When KHo2CuO4 (P-3m1) is calculated with r2SCAN, the volume is 15.4 Å³ per atom.

We ran r²SCAN+rVV10 on tetragonal Bi3PbIn4 (P4mm) and found that its volume is 30.0 Å³ per atom.

When orthorhombic Ru3Sr7O13 (Pbam) is calculated with r2SCAN, the volume is 14.1 Å³ per atom.

We ran PBEsol on Ac2O3 (C2/m) and found that its volume is 17.9 Å³ per atom. As measured, Ac2O3 (P-3m1) has a volume of 18.16 Å³/atom (diffraction).

We ran r²SCAN+U on rhombohedral TiMnBi2O6 (R3) and found that its volume is 13.2 Å³ per atom.

We ran r2SCAN on triclinic SiPO3N (P1) and found that its volume is 13.6 Å³ per atom.

When tetragonal BiBaLiTe (P4/nmm) is calculated with r²SCAN+rVV10, the volume is 31.8 Å³ per atom.

When Ga2PSe (P63mc) is calculated with r²SCAN+rVV10, the volume is 22.3 Å³ per atom.

We ran r²SCAN+rVV10 on MgHg2ZnTe4 (I-42m) and found that its volume is 32.6 Å³ per atom.

We ran r2SCAN on cubic FeYb2H6 (Fm-3m) and found that its volume is 9.1 Å³ per atom.

We ran r2SCAN on monoclinic SrSbO3 (P2_1/c) and found that its volume is 14.3 Å³ per atom.

We ran rev-vdW-DF2 on Sb6Te13 (P-3m1) and found that its volume is 32.9 Å³ per atom.

When rhombohedral P4Se3 (tetraphosphorus triselenide) (R3m) is calculated with rev-vdW-DF2, the volume is 25.7 Å³ per atom.

When trigonal Co4FeSi (P3m1) is calculated with r2SCAN, the volume is 11.0 Å³ per atom.

When hexagonal HgSiO3 (P6_3/m) is calculated with r²SCAN0, the volume is 18.3 Å³ per atom.

We ran r2SCAN on CrSi2 (I4/mmm) and found that its volume is 11.6 Å³ per atom. Experimentally, CrSi2 (P6422) has a volume of 12.02 Å³/atom (diffraction).

When cubic Ni3MgO4 (Pm-3m) is calculated with r²SCAN+U, the volume is 9.2 Å³ per atom.

When Ag2BeSnTe4 (I-4) is calculated with HSE06+D3, the volume is 28.6 Å³ per atom.

We ran r²SCANh on CdZnSn2GeTe5 (R3m) and found that its volume is 31.5 Å³ per atom.

We ran PBEsol on HfCuSi2 (P4/nmm) and found that its volume is 14.8 Å³ per atom.

When rhombohedral CdGeTe2 (R3m) is calculated with r²SCAN+rVV10, the volume is 33.0 Å³ per atom.

We ran r²SCAN+U on rhombohedral TaScMg2O6 (R3) and found that its volume is 11.0 Å³ per atom.

We ran r2SCAN on Ca2PbO4 (P-62m) and found that its volume is 13.5 Å³ per atom. When Ca2PbO4 (Pbam) is measured, the volume is 13.73 Å³/atom (diffraction).

When rhombohedral Ir2NiSc4 (R-3m) is calculated with r2SCAN, the volume is 18.3 Å³ per atom.